Computed values

compound & space group & system & method & remark & mean atomic volume [Å³ per atom] & lab value \\
\hline
monoclinic AgSe2O5 & C2/c, monoclinic & biaxially strained by -1.5% in the (001) plane & r2SCAN+D3(BJ) & - & 14.7 & - \\
Sc2Rh4ZnPb & R-3m & - & DFT-HSE06 & - & 15.8 & - \\
MnCo5Tl6 & Cmmm & +1% biaxial strain in the (001) plane & DFT-PBEsol & - & 16.3 & - \\
LiBiO2 & P21/m & - & r2SCAN+D3(BJ) & - & 14.2 & LiBiO2 (Ibam): volume 14.51 Å³/atom (diffraction) \\
monoclinic Ga3AlS4Cl4 & Cm, monoclinic & - & rVV10 & - & 23.8 & - \\
tetragonal AlNi2Nb & P4/mmm, tetragonal & - & OFR2 & - & 12.7 & - \\
rhombohedral Al3Ga4P6As & R3m, rhombohedral & biaxially strained by -1% in the (10-10) plane & DFT-r2SCAN & - & 20.4 & - \\
orthorhombic MnMg2CaSe4 & Fmmm, orthorhombic & - & DFT-PBEsol & doubtful: it relaxed to a cell whose proportions differ from the given one's by over 8% & 21.3 & - \\
rhombohedral BaTiO3 & R3m & - & DFT-r2SCAN & - & 13.0 & volume 12.84 Å³/atom (diffraction) \\
tetragonal Ga3CuNd & I4mm, tetragonal & - & DFT-HSE06 & - & 18.6 & volume 18.39 Å³/atom (293 K, diffraction) \\
monoclinic Sn2Cu2Rb3Cs & Pm, monoclinic & - & DFT-r2SCAN & - & 39.7 & - \\
hexagonal Sn3Ag2Au & P6_3/mmc, hexagonal & - & SevenNet-0 (machine-learned potential) & - & 23.8 & - \\
tetragonal AlNi12P3 & P4/mmm, tetragonal & external pressure of 3 GPa & DFT-r2SCAN & - & 10.3 & - \\
tetragonal Fe5Si7 & I4mm, tetragonal & biaxially strained by -1% in the (001) plane & DFT-PBEsol & - & 12.3 & - \\
YCd2Al2 & I4/mmm & - & DFT (LDA) & - & 20.6 & - \\
tetragonal SnPb3Se2Te2 & P4/mmm, tetragonal & +1.5% strain applied along the [110] axis & DFT-r2SCAN & - & 32.1 & - \\
tetragonal La4PTe3 & I4/mmm, tetragonal & - & DFT-r2SCAN & - & 32.7 & - \\
tetragonal Rb2GeClBr5 & I4mm, tetragonal & - & DFT-HSE06 & - & 33.3 & - \\
hexagonal ScCsS2 & P6_3/mmc, hexagonal & external pressure of 2 GPa & DFT-r2SCAN & - & 25.0 & - \\
CoRh2Al2 & I4/mmm & - & DFT-PBEsol & - & 13.2 & - \\
tetragonal Ir5Ta4As5 & I-4, tetragonal & - & DFT-HSE06 & - & 18.8 & - \\
Nb8Mo & I4/mmm & - & DFT-r2SCAN & - & 17.7 & - \\
TiAg & R-3m & - & DFT-r2SCAN & - & 17.0 & TiAg (P4/mmm): volume 17.17 Å³/atom (diffraction) \\
cubic elemental tantalum & Im-3m, cubic & biaxially strained by +1% in the (111) plane & DFT-PBEsol & - & 17.8 & unstrained Ta (Im-3m): volume 18.06 Å³/atom (diffraction) \\
triclinic GaFe2AgTe4 & P1, triclinic & - & PET-OMat-S (machine-learned potential) & not the ground state & 30.0 & - \\
In4CuO7 & C2/m & - & PET-OMat-S (machine-learned potential) & - & 14.3 & - \\
orthorhombic SnGeSeTe & Pmmm, orthorhombic & external pressure of 2 GPa & r2SCAN-L & - & 26.5 & - \\
monoclinic Sn2Ba4Sb5 & P2/m, monoclinic & - & DFT-PBEsol & - & 34.4 & - \\
Gd2Pd6In & P-3m1 & +0.75% uniaxial strain along [0001] & DFT-r2SCAN & - & 19.0 & - \\
rhombohedral SnInNi3S2 & R-3m, rhombohedral & biaxially strained by +1.5% in the (0001) plane & DFT-PBEsol & - & 15.9 & - \\
rhombohedral Zn5Be2S7 & R3m, rhombohedral & biaxially strained by +3% in the (0001) plane & DFT-r2SCAN & - & 18.9 & - \\
monoclinic Hf3Te4 & C2/m, monoclinic & external pressure of 4.5 GPa & DFT-r2SCAN & - & 25.1 & - \\